Computed values

According to MS-PBEl, PdNi2InSb in P3m1 has a calculated band gap of 0.0 eV.
In the lab, GaAl2N3 (alloy, P63mc) shows a band gap of 4.87 eV (film, optical transmittance and reflectance). According to r²SCAN+D3(BJ), GaAl2N3 in Immm (at 2 GPa) has a calculated band gap of 3.5 eV.
At the DD-r²SCANH level, CsKCu2Cd2S4 in Cmm2 shows a calculated band gap of 3.8 eV.
At the r2SCAN level, Ba4Pt2ZnCuSb4 in Imm2 (-2% uniaxial strain along [001]) shows a calculated band gap of 0.0 eV.
According to HSE06, zinc-blende CuO (-1.2% uniaxial strain along [110]) has a calculated band gap of 0.0 eV.
As measured, unstrained ZnSe (F-43m) has a band gap of 2.58 eV (298 K, direct). At the r²SCAN+D3(BJ) level, zinc-blende ZnSe (-2% biaxial strain in the (110) plane) shows a calculated band gap of 1.9 eV.
According to HSE06+D3(BJ), TaWMo2S8 in P3m1 (+1% biaxial strain in the (0001) plane) has a calculated band gap of 0.0 eV.
According to r²SCAN+SOC, Sn2PbSi in P-6m2 (-3% uniaxial strain along [0001]) has a calculated band gap of 0.0 eV.
According to HSE06, Cd4Mg2Se5Te in P3m1 (at 0.5 GPa) has a calculated band gap of 1.1 eV.
According to HSE06, Hf2ZrCN2 in Fmmm has a calculated band gap of 0.0 eV.
According to HSE06, GeSi2 in P-3m1 (at 1.5 GPa) has a calculated band gap of 1.1 eV.
At the HSE06 level, CsKAgSb in P21/m (-1.2% biaxial strain in the (001) plane) shows a calculated band gap of 1.6 eV.
According to HSE12s, V2MoRu in P4/mmm has a calculated band gap of 0.0 eV.
At the LDA level, CdLuNO in Pmma shows a calculated band gap of 0.5 eV.
In experiments on unstrained NbC0.5 (alloy, orthorhombic), the band gap is 0 eV (a metal, no gap). According to HSE06, Nb2C in P-3m1 (-1.2% uniaxial strain along [0001]) has a calculated band gap of 0.0 eV.
Experiment gives MgAl (phase not stated) a band gap of 0 eV (metallic, no gap). According to r2SCAN, MgAl in Pmmm has a calculated band gap of 0.0 eV.
At the PBEsol level, Sc4Al3Ga in Cm shows a calculated band gap of 0.0 eV.
Experiment gives unstrained MgGeO3 (Pbca) an optical gap of 5.68 eV (polycrystal, 295 K, diffuse reflectance). At the ωB97X level, ilmenite-type MgGeO3 in R-3 (+1.5% biaxial strain in the (10-10) plane) shows a calculated band gap of 11.0 eV.
According to HSE06+D3(BJ), MgThBr6 in P-31m has a calculated band gap of 4.6 eV.
At the PBEsol level, SrCd2O3 in Cmmm (on the lattice of SrCu2O3) shows a calculated band gap of 0.0 eV.
At the PBEsol level, SnGe in Cmcm (on the lattice of AlGe) shows a calculated band gap of 0.0 eV.
At the GW (G₀W₀@HSE06) level, Mg2InAl3O8 in R-3m shows a calculated band gap of 6.4 eV.
At the HSE06 level, Li2BeS2 in Ibam shows a calculated band gap of 5.0 eV.
At the LDA level, Y3Sc2InN6 in C2/m shows a calculated band gap of 0.6 eV.
According to N12-SX, CaMg2Se3 in Immm has a calculated band gap of 3.2 eV.
According to LAK, MgCdO2 in R3m has a calculated band gap of 1.3 eV.
According to evGW0@r²SCAN, Sr2YAgSe4 in P2/m (at 8 GPa) has a calculated band gap of 1.6 eV.
At the WC level, HfTi2 in P-62m shows a calculated band gap of 0.0 eV.
Experimentally, Cu2MnSnS4 (stannite, I-42m) has a band gap of 1.59 eV (direct). At the r2SCAN level, kesterite-type Cu2MnSnS4 (remark: not the ground state) shows a calculated band gap of 0.2 eV.
According to r²SCAN50, CsAlSeS in Ama2 (+1% uniaxial strain along [001]) has a calculated band gap of 6.3 eV.
At the HSE06 level, AuSbF6 in R-3 shows a calculated band gap of 2.7 eV.
According to PBEsol0+SOC, CdB2O4 in Cccm (+1.6% uniaxial strain along [100], other dimensions held) has a calculated band gap of 5.5 eV.